{"compound": "ferroelectric LiTaO3", "space_group": "#161", "system": "uniaxially strained by +1.5% along [11-20]", "method": "DFT (PBEsol)", "remark": "without LO-TO splitting", "highest phonon wavenumber at q = 0 (without LO–TO splitting) [1/cm]": 906}
{"compound": "Al2Mo", "space_group": "Fmmm", "method": "DFT (PBEsol)", "remark": "without LO-TO splitting", "highest phonon wavenumber at q = 0 (without LO–TO splitting) [1/cm]": 330}
{"compound": "CsSbSe2", "space_group": "#13", "method": "PET-MAD-S 1.6 (machine-learned potential)", "remark": "without LO-TO splitting", "highest phonon wavenumber at q = 0 (without LO–TO splitting) [1/cm]": 225}
{"compound": "ordered In0.25Ga0.25Al0.5Sb0.25As0.75", "space_group": "#38", "method": "MACE-MPA-0 (machine-learned potential)", "remark": "without LO-TO splitting", "highest phonon wavenumber at q = 0 (without LO–TO splitting) [1/cm]": 334}
{"compound": "Ca3SiSe", "space_group": "#156", "method": "DFT (PBE)", "remark": "without LO-TO splitting", "highest phonon wavenumber at q = 0 (without LO–TO splitting) [1/cm]": 321}
{"compound": "MgZr2N3Br", "space_group": "P4/mmm", "method": "PET-OMAD-S (machine-learned potential)", "remark": "without LO-TO splitting", "highest phonon wavenumber at q = 0 (without LO–TO splitting) [1/cm]": 651}
{"compound": "cadmium iodide CdI2", "system": "nanosheet", "method": "DFT (r2SCAN)", "remark": "without LO-TO splitting", "highest phonon wavenumber at q = 0 (without LO–TO splitting) [1/cm]": 147}
{"compound": "zinc-blende InP", "space_group": "F-43m", "method": "PET-MAD-S 1.6+D3(BJ) (machine-learned potential)", "remark": "without LO-TO splitting", "highest phonon wavenumber at q = 0 (without LO–TO splitting) [1/cm]": 297, "lab value": "highest zone-centre phonon = 305 cm⁻¹ (zinc blende, single crystal, 300 K, Raman scattering)"}